Computed values

r2SCAN+rVV10 gives Rb2NaGeAs2 [Ibam] a calculated VBM–CBM gap of 0.00 eV.
HSE06 gives ordered Y₃AuTe₀.₅Se₁.₅ [C2/m, no. 12] a calculated VBM–CBM gap of 0.00 eV.
HSE06 gives InTl₂CsCl₆ [R3̄, no. 148] a calculated VBM–CBM gap of 4.77 eV.
HSE06 gives KRbAs₂P [Fmmm, no. 69] a calculated VBM–CBM gap of 0.98 eV.
r²SCAN gives Heusler InZrNi₂ [Fm3̄m, no. 225] a calculated VBM–CBM gap of 0.00 eV.
r2SCAN+rVV10 predicts that AlK₆P₃ [P2₁/m, no. 11] has a calculated VBM–CBM gap of 1.00 eV.
HSE06 predicts that MoF₅ [C2/m, no. 12] has a calculated VBM–CBM gap of 2.42 eV.
r²SCAN gives Sr2Pt3Ga4Al [P-4m2] a calculated VBM–CBM gap of 0.00 eV.
HSE06 predicts that Al₂ZnTe₂Se₂ [C2, no. 5] has a calculated VBM–CBM gap of 2.34 eV.
HSE06 predicts that Sc₂CaS₃ [P3̄m1, no. 164] has a calculated VBM–CBM gap of 0.00 eV.
HSE06 predicts that BaCrTeO6 [C2] has a calculated VBM–CBM gap of 2.89 eV.
HSE06 predicts that PuTb₂Ca₃N₆ [C2/m, no. 12] (remark: 4f levels left out) has a calculated VBM–CBM gap of 1.35 eV.
HSE06 predicts that SnS [P-1] has a calculated VBM–CBM gap of 1.02 eV. Experimentally, SnS (Pnma) has a band gap of 1.01 eV (powder, diffuse reflectance spectroscopy).
HSE06 predicts that CuAlSe2 [R3m] has a calculated VBM–CBM gap of 0.22 eV. In experiments on CuAlSe2 (I-42d), the band gap is 2.5 eV (optical absorption and thermoreflectance).
HSE06 predicts that BaY6Si3B6O24F2 [P3m1] has a calculated VBM–CBM gap of 7.06 eV.
HSE06 predicts that CrNa₂KBr₆ [R3, no. 146] has a calculated VBM–CBM gap of 3.29 eV.